First-principles data

We ran r²SCAN on Hf replacing Zr (HfZr) in ZrIrPtZn [I-4m2] (1 in 8) and found that its substitutional energy is -0.20 eV. We ran TASK on the (1 0 0) facet of magnesium selenite [Pnma] (11.8 Å film) and found that its EA is 2.39 eV. When a neutral vacancy on the Zr sublattice (VZr) (site 2 of 2) in Zr4InC2Se [P-6m2] (32-atom cell) is calculated with DFT-LDA, the density of electronic states g(E) within roughly 0.4 eV on either side of the Fermi level is 0.394 states/eV per atom. We ran r²SCAN on Co replacing Ta (CoTa) in ditantalum silicide [I4/mcm] (1 in 16) and found that its a is 6.132 Å, its cell parameter along the c axis is 5.025 Å, its average distance from the dopant site to its 15 nearest neighbors is 2.983 Å and its ΔV/V (per-atom volumes) is -1.647 %. When the (1 1 0) facet of MgSc2Fe [P4/mmm] (4.4 Å film) is calculated with r2SCAN+SOC, the surface formation energy is 1.19 J m⁻². We ran r²SCAN on La8Ge5Te [I-4] and found that its a is 9.452 Å and its cell parameter along the c axis is 9.373 Å. We ran r²SCAN on La4Ni8AgAuSb6 [I-42m] and found that its enthalpy of formation is -0.70 eV atom⁻¹. When Y8P3S4 [C2/m] is calculated with vdW-DF3-opt1, the density of electronic states g(E) within roughly 0.4 eV on either side of the Fermi level is 0.373 states/eV per atom. When Ba2In2O5 [C2/m] is calculated with r²SCAN, the atomic volume is 17.2 Å³/atom. Measurements on Ba2In2O5 (Ima2) find a volume of 16.97 Å³/atom (diffraction). We ran r²SCAN on MnPt4Co2Ni2 [Immm] and found that its atomic volume is 13.3 Å³/atom. When Sc5CuS8 [F-43m] is calculated with DFT-LDA (remark: doubtful: it includes the strain energy of another functional's geometry), the enthalpy of formation is -1.90 eV atom⁻¹. We ran HSE on BaCu2O2 [I41/amd] and found that its enthalpy of formation is -1.46 eV atom⁻¹. We ran r²SCAN on the (1 0 0) facet of V5W2Cr [I4/mmm] (4.2 Å film) and found that its work function φ is 4.73 eV. When the (0001) facet of Ta2Mo5 [R-3m] (19.3 Å film) is calculated with HSEsol+SOC (remark: doubtful: it includes the strain energy of another functional's geometry), the surface formation energy is 3.47 J m⁻². When TaW2Mo4 [I4mm] is calculated with r²SCAN, the a is 3.171 Å, the cell parameter along the c axis is 22.28 Å, the mass density is 13.82 g/cm^3, the average nearest-neighbor distance ⟨dNN⟩ is 2.728 Å and the shortest nearest-neighbor distance is 2.719 Å. We ran rev-vdW-DF2 on Ni3Ge [I4/mmm] (remark: doubtful: it includes the strain energy of another functional's geometry) and found that its enthalpy of formation is -0.25 eV atom⁻¹. Experimentally, Ni3Ge (Pm-3m) has a formation enthalpy of -117 kJ/mol.